Computed values

With r2SCAN, we obtain for Cs2KCo(CN)6 (space group #14) an energy of formation of -0.25 eV per atom.

With r2SCAN+rVV10, we obtain for EuSn5I12 (space group #12) an energy of formation of -0.74 eV per atom.

With r2SCAN, we obtain for Hf2TaFe3 (space group #123) an energy of formation of -0.11 eV per atom.

Calculations on Zr5CS5 (space group C2/m) with r2SCAN yield an energy of formation of -1.69 eV per atom.

Calculations on CoSn-type RhPb with r2SCAN yield an energy of formation of -0.15 eV per atom. As measured, it has a formation enthalpy of -33 kJ/mol, or -0.171 eV/atom (high-temperature direct synthesis calorimetry).

Calculations on Pr6Fe13Sn (space group #140) with r2SCAN yield an energy of formation of -0.08 eV per atom.

Calculations on Mg3HfFe8 (space group #160) with r2SCAN yield an energy of formation of 0.06 eV per atom.

With r2SCAN, we obtain for BaMg2AuGa (space group I4mm) an energy of formation of -0.49 eV per atom.

With r2SCAN, we obtain for Mg2Au6Zn (space group #136) an energy of formation of -0.39 eV per atom.

With r2SCAN+U, we obtain for MgVF6 (space group #12) an energy of formation of -3.34 eV per atom.

Calculations on Rb2MgSnCl6 (space group #225) with r2SCAN+rVV10 yield an energy of formation of -1.95 eV per atom.

Calculations on elpasolite Rb2KFeF6 with r2SCAN+U yield an energy of formation of -2.95 eV per atom.

Calculations on CdH10C8O12 (space group #2) with r2SCAN+rVV10 yield an energy of formation of -0.83 eV per atom.

Calculations on SrY5 (space group Amm2) with r2SCAN yield an energy of formation of 0.10 eV per atom.

Calculations on InBi (space group #64) with r2SCAN+rVV10 yield an energy of formation of 0.04 eV per atom.

With r2SCAN, we obtain for Cm3Re2O10 (space group C2/m) an energy of formation of -2.69 eV per atom.

Calculations on LaPdTe (space group #187) with r2SCAN+rVV10 yield an energy of formation of -1.29 eV per atom.

Calculations on BaAu2Sb2 (space group #11) with r2SCAN+rVV10 yield an energy of formation of -0.67 eV per atom.

With r2SCAN+U, we obtain for delafossite CuFeO2 (space group #166) an energy of formation of -1.26 eV per atom. Measurements on CuFeO2 (R-3m) find a formation enthalpy of -127.3 kcal/mol (single crystal, 298 K).

Calculations on Ba5Re3O15(NO3) (space group #185) with r2SCAN yield an energy of formation of -2.31 eV per atom.

Calculations on C16H20CuN4O6 (space group #2) with r2SCAN+rVV10 yield an energy of formation of -0.33 eV per atom.

With r2SCAN, we obtain for Ba6Tc2ON6 (space group R-3) an energy of formation of -1.09 eV per atom.

Calculations on Ti2I3Br3 (space group P-62m) with r2SCAN+U+rVV10 yield an energy of formation of -1.16 eV per atom.

Calculations on AcZn3N3 (space group #176) with r2SCAN yield an energy of formation of -0.46 eV per atom.